Computed values

crystal & symmetry & case & functional & calculated band gap [eV] & experiment \\
\hline
CSi$_{11}$ & C2, No. 5 & - & HSE06@PBE & 0.93 & - \\
K2PdC2 & P-3m1 & - & LDA & 1.45 & optical gap = 2.55 eV (at the absorption edge's inflection point, at an unstated temperature, by diffuse reflectance, on a powder) \\
HfGe$_{2}$Si$_{3}$N$_{8}$ & Cm, No. 8 & - & HSE06@PBE & 2.87 & - \\
α-quartz GeO$_{2}$ & - & - & HSEsol & 4.84 & band gap = 6.6 eV (hexagonal, quartz type) \\
(100) SrPd$_{2}$As$_{2}$ surface & I4/mmm, No. 139 & t$_{film}$ = 4.4 Å & PBE & 0.00 & bulk SrPd2As2 (I4/mmm): band gap = 0 eV (a metal, no gap) \\
(110) NaCl-type TlBr surface & - & t$_{film}$ = 4.6 Å & HSE06@PBE & 4.21 & bulk TlBr (CsCl type, Pm-3m): band gap = 2.68 eV (indirect) \\
chalcopyrite MgSiN2 & I-42d & (110) surface, 9.8 Å film & SCAN & 2.99 & bulk MgSiN2 (Pna21): band gap = 5.6 eV (X-ray emission and absorption) \\
CsRbSnBr$_{6}$ & F$\bar{4}$3m, No. 216 & - & HSE06 & 2.35 & - \\
Ga$_{2}$AlN$_{3}$ & P3m1, No. 156 & - & PBEsol & 2.28 & Ga2AlN3 (alloy, P63mc): band gap = 4.09 eV (film, photoluminescence peak) \\
(110) InP surface & - & t$_{film}$ = 4.2 Å & HSE06@PBE & 2.46 & InP (F-43m): band gap = 1.3 eV (p-type) \\
Ge$_{2}$N$_{2}$O & Cmc2$_{1}$, No. 36 & - & HSE06@PBE & 4.29 & - \\
(010) GeSi$_{3}$O$_{8}$ surface & Cmmm, No. 65 & t$_{film}$ = 9.1 Å & HSE06@PBE & 4.03 & - \\